Computed values

At the DFT (PBEsol) level, NbSi (F4̄3m, #216) shows a computed band gap of 0.00 eV.

According to SOGGA, NaHg2GaS4 (I-42m) (+0.75% biaxial strain in the (001) plane) has a computed band gap of 0.74 eV.

According to SCAN, Ru₃PtNi₂ (Cmmm, #65) has a computed band gap of 0.00 eV.

According to hybrid DFT (HSE06), cubic antiperovskite Ca3GeO (Pm-3m) (at 3 GPa) has a computed band gap of 0.46 eV. When Ca3GeO (Imma) at ambient pressure is measured, the band gap is 0.8 eV (powder, diffuse reflectance).

At the AM05 level, ScBiO₃ (Cc, #9) (under 10 GPa) shows a computed band gap of 2.47 eV.

At the r2SCANh level, KLiZn₃O₄ (Cm, #8) (+1.5% (001) biaxial strain) shows a computed band gap of 3.02 eV.

According to DFT (PBEsol), Ga₂Se₂Te (I4₁md, #109) (+1.5% (001) biaxial strain) has a computed band gap of 1.63 eV.

According to HISS, HfMo₂Se₄Te₂ (Cm, #8) has a computed band gap of 0.00 eV.